[DFT-r2SCAN] In3P2As (P-4m2), P-4m2 chemical order, 44% hetero-pairs: E_form = -0.37 eV per atom
[DFT-HSE06] HfTiZn4Al6 (I-42m): computed energy band gap = 0.00 eV
[DFT-HSE06] Sc6TeSe (Amm2), +3% biaxial strain in the (001) plane: computed energy band gap = 0.00 eV
[DFT-PBEsol] thallium indium fluoride TlInF6 (R-3): E_form = -2.14 eV per atom
[BLYP] intermetallic Ag2Cu7 (P-31m) (remark: doubtful: it includes the strain energy of another functional's geometry): E_form = 0.14 eV per atom
[r2SCAN+D3(BJ)] C22H18B2 (P21/c) (remark: doubtful: the cell isn't fully relaxed): V/N = 9.0 Å^3/atom [observed: volume 9.31 Å³/atom (108 K, diffraction)]
[PBE0-1/3] Sc3O4Br (P4/mmm): computed Eg (direct) = 4.587 eV
[optPBE-vdW] BiPd2SbAs2 (P21): E_form = -0.23 eV per atom
[BEEF-vdW] C12H36Cl12O6S6Tc3 (P-1), at 3 GPa (remark: doubtful): electron effective mass = 7.90 m_0
[MS2] cesium rubidium thallium iodide Cs2RbTl3I6 (C2/m): computed Eg (direct) = 3.385 eV
[MS2] gallium fluoride Ga2F3 (C2/m): computed energy band gap = 2.07 eV
[DFT-PBEsol] zinc copper oxide Zn3CuO4 (P-43m): largest single-site spin moment (m_max) = 0.547 μB, Poisson's ratio (Voigt–Reuss–Hill average) = 0.423
[MS-PBEl] CrMn2Pt (Fm-3m) (remark: doubtful): V/N = 14.4 Å^3/atom
[optPBE-vdW] intermetallic RhCu11 (C2/m): E_form = 0.00 eV per atom
[DFT-r2SCAN] In2Ga4AsPSb4 (Cm), on the lattice of In2Al4AsPSb4: mean nearest-neighbour distance = 2.604 Å, mean distance d_avg of the 4 nearest atoms from the Ga site = 2.624 Å
[DFT-r2SCAN] lithium cobalt iron oxide LiCoFeO3 (C2): largest single-site spin moment (m_max) = 4.016 μB
[TASK] rubidium neodymium sulfide RbNdS2 (R-3m): total magnetic moment per atom = 0.75 μB per atom
[DFT-PBEsol] lanthanum vanadium nickel oxide La2VNiO6 (R-3), (0001) plane strained biaxially by +0.5% (remark: not the ground state): computed energy band gap = 0.00 eV
[PET-OMat-S (machine-learned potential)] intermetallic Pd2Au2Al (I4/mmm) (remark: without LO-TO splitting): highest optical phonon frequency at Γ = 298 cm-1
[SevenNet-0 (machine-learned potential)] FeCoAl2 (P4/mmm): incompressibility = 194 GPa
[HSE06+D3] C4H8N2O4 (C2/m) (remark: doubtful: two programs disagree under rVV10): unit-cell parameter c = 4.228 Å [observed: a = 8.205, b = 10.506, c = 4.146 Å (X-ray diffraction, on the paper's own axes)]
[PBEsol+SOC] intermetallic CoCuSn (I4mm), at 8 GPa: mean density of states in a window of roughly ±0.2 eV centred on EF = 0.594 states/eV per atom, largest single-site spin moment (m_max) = 0.676 μB, largest single-atom μ_orb (magnitude) = 0.071 μB
[r2SCAN+D3(BJ)] MoW3Se7Te (P3m1): C33 = 52.30 GPa, C44 = 17.16 GPa, Poisson's ratio (Voigt–Reuss–Hill average) = 0.206
[r2SCAN+D4] thiourea (CH4N2S) (Pnma), at 4 GPa: computed energy band gap = 3.36 eV
[DFT-PBEsol] CrVTiN3 (P3m1) (remark: not the ground state): shear sound speed (polycrystalline) = 5.395 km s⁻¹, ΘD (elastic) = 866.5 K
[DFT-r2SCAN] lanthanum iron rhodium germanide La2FeRhGe4 (Amm2), (010) plane strained biaxially by +0.75%: cell parameter a = 4.212 Å, lattice parameter b = 4.236 Å, unit-cell parameter c = 18.04 Å, ρ_calc = 7.499 g/cm³, mean nearest-neighbour distance = 2.634 Å, shortest La–neighbor distance in the first coordination shell = 3.233 Å
[PBEsol+DMFT] intermetallic Ni2Ru (P2/m), using the Ni2Cu cell parameters: long-time d-shell moment in the paramagnet (maximum over sites) = 0.216 μB, largest equal-time local magnetic moment of any d shell = 1.548 μB, m*/m_band = 1.521
[DD-PBE0] Ba3GeS4 (P4/mmm): computed energy band gap = 1.98 eV
[DFT-r2SCAN] lutetium germanide LuGe3 (Cmcm), using the TiGe3 cell parameters: incompressibility = 152 GPa
[MACE-MPA-0 (machine-learned potential)] La2Pd2Tl (P4/mbm): E_form = -0.79 eV per atom
[DFT-r2SCAN] PdCuIn (P-6m2): V/N = 15.9 Å^3/atom
[OFR2] intermetallic Mn3Co5 (Pmm2) (remark: doubtful): mean density of states in a window of roughly ±0.2 eV centred on EF = 1.093 states/eV per atom, degree of spin polarisation around EF = 8.97 %, largest single-site spin moment (m_max) = 1.278 μB